Calculated properties

GW (G0W0@PBE) run on sinoite (Si2N2O), -3% biaxial strain in the (010) plane finished: calculated bandgap = 7.62 eV
DFT (LDA) run on hexagonal KZnCO3F [P-6m2], on the lattice of KCdCO3F finished: calculated bandgap = 0.89 eV
LAK run on tetragonal SnWO5 [I4mm], on the lattice of VWO5 finished: calculated bandgap = 2.91 eV
DFT-PBE run on rhombohedral MgInAlO4 [R3m], +2% uniaxial strain along [1-100], other dimensions held finished: calculated bandgap = 2.35 eV
DFT-PBE run on monoclinic Si8GeCSn6 [Cm], +2.4% uniaxial strain along [001], other dimensions held finished: calculated bandgap = 0.00 eV
DFT-PBE run on SnGe2Si7 [R3m], +1.5% biaxial strain in the (0001) plane finished: calculated bandgap = 0.16 eV
HSE06@PBE run on cubic SnO2 [Pa-3] finished: calculated bandgap = 2.42 eV; vs observed: SnO2 (rutile, P42/mnm): band gap 3.5 eV
DFT-PBEsol run on tetragonal TiWRh2 [P4/mmm], +1.6% biaxial strain in the (001) plane, other dimensions held finished: calculated bandgap = 0.00 eV
PBEsol0 run on trigonal Ga3Al3As2PSb3 [P31c] finished: calculated bandgap = 1.50 eV
AM05 run on Cd6S5Se [P3m1] finished: calculated bandgap = 0.70 eV
DFT-HSE06 run on rhombohedral Sc3AlO6 [R3] finished: calculated bandgap = 6.29 eV
LAK run on trigonal Sc2InN3 [P-3m1] finished: calculated bandgap = 1.13 eV
RPBE run on hexagonal Pd2Ge [P63/mmc] finished: calculated bandgap = 0.00 eV
DFT-HSE06 run on hexagonal Al2TeSe [P-6m2], +3% shear strain between [11-20] and [0001] finished: calculated bandgap = 1.43 eV
HSE06@PBE run on spinel CdIn2O4, +2.4% biaxial strain in the (001) plane finished: calculated bandgap = 2.15 eV
AM05 run on Ti2GeO2, sheet, on the lattice of Ta2GeO2 finished: calculated bandgap = 0.00 eV
HSEsol run on TaVO5 [P2/m] finished: calculated bandgap = 2.05 eV
RPBE run on Bi3SbSe2Te4, sheet, +0.75% biaxial strain in its plane finished: calculated bandgap = 0.98 eV
LAK run on orthorhombic In4O4TeSe [Cmmm], on the lattice of Bi4O4TeSe finished: calculated bandgap = 0.00 eV
DFT-PBE run on monoclinic Cs4AgF5 [C2/m] finished: calculated bandgap = 3.34 eV
DFT-HSE06 run on 3C-SiC [F-43m] finished: calculated bandgap = 2.26 eV; vs observed: band gap 2.2 eV (3C, 298 K)
rVV10 run on monoclinic In4S3Te3 [C2/m], -1% biaxial strain in the (100) plane finished: calculated bandgap = 0.00 eV
HSE03 run on Ge3C [Cm] finished: calculated bandgap = 0.00 eV
DFT-PBE run on hexagonal MoMnHgAl9 [P-6m2] finished: calculated bandgap = 0.00 eV
DFT-PBEsol run on tetragonal Sr2ZrSnO6 [P4/mmm], at 6 GPa finished: calculated bandgap = 2.71 eV
rSCAN run on rhombohedral KLuS2 [R-3m] finished: calculated bandgap = 2.70 eV; vs observed: optical gap 4.03 eV (at room temperature, by photoluminescence excitation, on Eu-doped single-crystalline platelets)
DFT-HSE06 run on trigonal SnGeSSe3 [P3m1], +2% uniaxial strain along [1-100], other dimensions held finished: calculated bandgap = 0.60 eV
PBEsol0 run on cubic perovskite BaTiO3, +1.12% shear strain between [001] and [110] finished: calculated bandgap = 3.72 eV; vs observed: unstrained BaTiO3 (Pm-3m): band gap 3.41 eV (thermal gap from high-temperature equilibrium conductivity (above 600 C), conductivity minimum vs PO2)
DFT-PBE run on Zn2TiSnO6 [R3], on the lattice of Cd2TiSnO6 finished: calculated bandgap = 2.20 eV
DFT (LDA) run on alpha-Li3N finished: calculated bandgap = 1.14 eV; vs observed: band gap 2.18 eV (hexagonal alpha-Li3N, single crystal, optical measurement)
WC run on NiAgCu4 [R-3m] finished: calculated bandgap = 0.00 eV
DFT-PBE run on monoclinic Ge2STe [Cm], -2.4% uniaxial strain along [100] finished: calculated bandgap = 0.66 eV